DFT results

We ran PET-MAD-S 1.6+D3(BJ) (machine-learned potential) on AlYN₂ (space group P4/mmm) (in the ScAlN₂ lattice) and found that its lowest optical phonon frequency at Γ (imaginary shown as negative) is -311.4 cm⁻¹.
When Sn₂GaCo (space group Cmce) is calculated with PBE, the net magnetization is 0.00 μ_B/atom.
When Sn₂PtFe₉ (space group Cmmm) (uniaxial strain ε = +3.6% along [100]) is calculated with MACE-MPA-0 (machine-learned potential), the strain energy Es is 7.407 meV atom⁻¹ and the applied uniaxial stress (σ > 0 for tension) is 4.186 GPa.
When BeLaSbO (space group P4/nmm) is calculated with LDA, the me* is 0.40 mₑ.
We ran PBEsol on Al₂InScO₆ (space group R3) (+1% isotropic strain within the (112̄0) plane) and found that its strain energy Es is 1.942 meV atom⁻¹ and its mean biaxial stress (tension positive) is 3.085 GPa.
We ran PBE on NiCo₂RuSi₈ (space group R3m) (uniaxial strain ε = -3% along [11̄00]) and found that its average DOS within approximately ±0.4 eV of the Fermi level is 0.321 states/eV per atom, its strain energy Es is 5.376 meV atom⁻¹ and its applied uniaxial stress (σ > 0 for tension) is -4.418 GPa.
When Mg₅Ge₃O₈ (space group Cm) (pressure: 1 GPa) is calculated with rev-vdW-DF2, the mass per unit volume is 4.280 g cm⁻³, the average nearest-neighbour interatomic distance is 1.982 Å and the average of the 4 shortest interatomic distances from the Mg site is 2.102 Å.
We ran PBEsol on double perovskite BiYBa₂O₆ (space group Fm3̄m) and found that its atomic volume is 15.7 Å³/atom. Experiment gives BiYBa2O6 (Fm-3m) a volume of 15.73 Å³/atom (diffraction).
We ran MACE-MPA-0 (machine-learned potential) on PbAl₄Si (space group R3m) (remark: doubtful: it relaxed to a cell whose proportions differ from the given one's by over 8%) and found that its atomic volume is 21.0 Å³/atom.
We ran PBEsol on TiSiO₄ (titanium orthosilicate) (space group P2) (uniaxial strain ε = +0.8% along [010]) and found that its lattice parameter a is 5.825 Å, its cell parameter along the b axis is 5.373 Å, its lattice parameter c is 9.227 Å, its mass per unit volume is 2.414 g cm⁻³, its average nearest-neighbour interatomic distance is 1.676 Å and its smallest first-neighbour distance of oxygen is 1.625 Å.
When Ga₂Zn₂K (space group P4/nmm) is calculated with SevenNet-l3i5 (machine-learned potential), the atomic volume is 22.6 Å³/atom.
When Ru₂SrBaO₆ (space group Amm2) is calculated with PBE, the formation energy per atom is -1.70 eV atom⁻¹.
We ran LDA on Sn₂GeSi (space group Pmm2) (uniaxial strain ε = -0.5% along [001]) (remark: doubtful) and found that its average DOS within approximately ±0.2 eV of the Fermi level is 0.082 states/eV per atom.
We ran MACE-MPA-0 (machine-learned potential) on CuCo (space group P6̄m2) (remark: without LO-TO splitting) and found that its highest phonon wavenumber at q = 0 (without LO–TO splitting) is 245 cm⁻¹.
When half-Heusler NiErSb (space group F4̄3m) is calculated with PBEsol, the lattice parameter a is 6.257 Å, the mass per unit volume is 9.428 g cm⁻³, the average nearest-neighbour interatomic distance is 2.709 Å, the smallest first-neighbour distance of erbium is 2.709 Å and the longest center-to-vertex distance in the Er coordination polyhedron is 2.709 Å. Experimentally, NiErSb (F-43m) has a = 6.247 Å (half-Heusler, MgAgAs type).
When cubic gallium antimonide (in the AlSb lattice) is calculated with LDA, the Hill shear modulus is 33.15 GPa, the VRH-averaged elastic modulus E is 81.45 GPa, the elastic constant C11 is 81.85 GPa, the elastic constant C12 is 34.11 GPa, the elastic constant C44 is 41.31 GPa and the isotropic Poisson ratio (VRH) is 0.229. In experiments on unstrained GaSb (F-43m), the shear modulus is 34.2 GPa (isotropic average of measured elastic constants), the C11 is 88.4 GPa (at 298 K, from ultrasonic wave velocities), the C12 is 40.33 GPa (298 K, ultrasonic wave velocities), the C44 is 43.16 GPa (298 K, ultrasonic wave velocities) and the Poisson's ratio is 0.248 (isotropic average of measured elastic constants). In experiments on unstrained GaSb (cubic, F-43m), the Young's modulus is 76 GPa (298 K).
When HfCo₂Si₂ (space group I4/mmm) (uniaxial strain ε = +1.6% along [001]) is calculated with PET-OMAD-S (machine-learned potential), the strain energy Es is 2.456 meV atom⁻¹ and the applied uniaxial stress (σ > 0 for tension) is 3.795 GPa.
When ZrO2 (space group P42/nmc) (-2.4% biaxial strain in the (001) plane) is calculated with rigid-ion Morse (force field) (remark: doubtful; without LO-TO splitting), the highest phonon wavenumber at q = 0 (without LO–TO splitting) is 788 cm⁻¹. When unstrained ZrO2 (tetragonal, P42/nmc) is measured, the highest zone-centre phonon is 648 cm⁻¹ (powder, Raman spectroscopy).
We ran r²SCAN on NiTiSi₂ (space group P4/mmm) (-1.5% isotropic strain within the (001) plane) and found that its atomic volume is 12.3 Å³/atom.
We ran rVV10 on SnTiSe₄ (space group P3m1) (P3m1 ordering, 50% unlike pairs) and found that its computed energy gap is 0.00 eV.
We ran PBEsol on LaTaO4 (space group P2/c) (+0.5% uniaxial strain along [001]) and found that its lowest optical phonon frequency at Γ (imaginary shown as negative) is 102.7 cm⁻¹.
When Al₂NP (space group R3m) is calculated with PET-OMat-S+D3(BJ) (machine-learned potential), the bulk modulus is 117 GPa.
We ran r²SCAN on an atomically thin sheet of MoSSe (both in-plane lattice constants changed by +0.5%) (remark: doubtful) and found that its electron affinity χ is 4.66 eV.
We ran LDA on Al₂LuLaO₆ (space group R32) and found that its orientationally averaged effective hole mass (harmonic average) is 0.925 mₑ.
We ran RPBE+D3 on an atomically thin sheet of Bi₂Te₃ (bismuth(III) telluride) (uniaxial strain of +2% parallel to the shortest primitive vector) and found that its computed energy gap is 0.96 eV.
We ran PET-OMat-S+D3(BJ) (machine-learned potential) on HgZnSTe (space group Pmm2) and found that its lowest optical phonon frequency at Γ (imaginary shown as negative) is 28.10 cm⁻¹.
When β-NiAl is calculated with PBE, the atomic volume is 12.1 Å³/atom. In experiments on NiAl (Pm-3m), the volume is 11.96 Å³/atom (diffraction).
When Zn₂MgSe₃ (space group P3m1) (in the MgZn₂S₃ lattice) is calculated with PBEsol, the computed Eg (direct) is 1.996 eV.
We ran GLLB-SC on ilmenite-type ZnSiO3 (space group R-3) and found that its computed energy gap is 6.00 eV.
When ScEr (space group P6̄m2) is calculated with PBEsol, the average DOS within approximately ±0.2 eV of the Fermi level is 4.920 states/eV per atom, the average Fermi velocity is 0.712 10⁵ m/s, the near-EF spin polarization is -71.75 % and the maximum local spin moment is 2.400 Bohr magnetons.
When In2Sc3N5 (space group Immm) is calculated with PBE, the orientationally averaged effective hole mass (harmonic average) is 0.447 mₑ.
When Ti4MoAl3 (space group Cm) (-2% biaxial strain in the (100) plane) is calculated with r²SCAN, the atomic volume is 15.8 Å³/atom.